Computed values

At the PBE level, Th5Ge2S3 (I4/mmm) shows a ΔE_f of -1.42 eV/atom.
At the r2SCAN+rVV10 level, dicalcium silicide (Fm-3m, No. 225) shows a ΔE_f of -0.54 eV/atom. Measurements on Ca2Si (Pnma) find a formation enthalpy of -168 kJ/mol (powder, 298 K, Knudsen effusion mass spectrometry and microbalance).